Computed values

Crystal & Space group & Case & expt. & Method & Result \\
\hline
ZnTi5N6(131) surface & C2/m & - & - & r²SCAN & WF 2.93 eV \\
Sc2NiGa8 & P4/mmm & (112) surface, no spin & - & r²SCAN & WF 4.30 eV \\
BaGa2Se4(011) surface & Cccm & - & - & r2SCAN+rVV10 & IP 6.11 eV \\
Na3NbO4 & C2/m & - & volume 12.16 Å³/atom (20 K, diffraction) & HSE06 & cell volume per atom 12.2 Å³ per atom \\
tetragonal ZnP2 & - & - & - & AMSET without the carriers' screening of phonons (r2SCAN's bands fitted to HSE06's, with spin-orbit coupling) & Fröhlich scattering fraction for electrons in the impurity-free crystal at 600 K 97 %; AMSET n-type PF_best/PF_worst at 600 K and the optimal doping for the best axis 9.8; (S²σ)_max along the best-performing axis (n-type, T = 600 K, AMSET) 45.4 μW/(cm K²); electron conductivity σn at 600 K (10¹⁹ electrons/cm³, AMSET) 49 S/cm; AMSET-calculated mobility at 600 K for an electron concentration of 10¹⁹ cm⁻³ 31 cm² V⁻¹ s⁻¹ \\
ZnCN2 & I-42d & - & - & an optimally tuned hybrid (PBE-based) & tuned fraction of short-range exact exchange 30.1 %; mean-square spread of the Wannier orbital chosen for optimal tuning 1.20 Å² \\
Ti4C3S & P63/mmc & - & - & r2SCAN+rVV10 & net magnetic moment μ 0.00 Bohr magnetons per atom \\
In3AlCl6 & Cmc21 & - & - & r2SCAN+rVV10 & enthalpy of formation -1.33 eV/atom \\